First-principles data

Calculations on Ge₃Sn(110) (space group C2/m) (H-passivated thin film, t = 8.0 Å) with DFT (r2SCAN) (remark: doubtful: it includes the strain energy of another functional's geometry) yield a surface energy γ relative to the bulk crystal and gas-phase H₂ of 0.402 J m⁻².
Calculations on the (11-20) surface of TiCrSe2 (space group P-3m1) (7.1 Å film) with DFT (PBEsol) yield a net magnetic moment μ of 1.01 μ_B/atom.
Calculations on a neutral Li interstitial in NaFeF3 (space group Cmcm) (30-atom cell) with r²SCAN+rVV10 (remark: doubtful: the cell isn't fully relaxed) yield a total spin moment per cell of 23 μB and a maximum local spin moment of 3.371 μB.
Calculations on SnGe2Si7C2 (space group Cm) with DFT (r2SCAN) yield a formation enthalpy of 0.29 eV per atom.
With DFT (LDA), we obtain for a Sn substitutional on Ga (Sn_Ga) in calcite-type GaBO₃ (space group R-3c) (1 out of 8) (remark: doubtful: it includes the strain energy of another functional's geometry) a substitutional energy of 2.98 eV.
Calculations on chalcopyrite Ga₂PAs(110) (13.7 Å thick film) with DFT (r2SCAN) (remark: doubtful: it includes the strain energy of another functional's geometry) yield an E_surf of 0.83 J m⁻².
Calculations on CdScInO₄(11-20) (space group R3m) (3.5 Å thick film) with HSE06+D3(BJ) yield a computed lowest direct bandgap of 3.264 eV.
With rev-vdW-DF2, we obtain for PtPdSi₂ (space group Pmn2₁) a mean density of states in a window of roughly ±0.2 eV centred on E_F of 0.241 states/eV per atom.
Calculations on orthorhombic PtSi(100) (space group Pnma) (5.6 Å thick film) with DFT (r2SCAN) yield an E_surf of 1.60 J m⁻².
Calculations on FePd (space group P63/mmc) with r²SCAN+rVV10 yield a net magnetic moment μ of 1.66 μ_B/atom. As measured, Fe0.5Pd0.5 (alloy, Fm-3m) has a saturation moment per atom of 1.604 μB.
Calculations on KLaTi₂O₆ (space group I-42m) with DFT (LDA) yield an electron effective mass m* of 0.94 m0.
With DFT (PBE), we obtain for a (010) film of TiSi (about 12 Å thick, with Zr for the outermost Ti) a WF of 2.80 eV.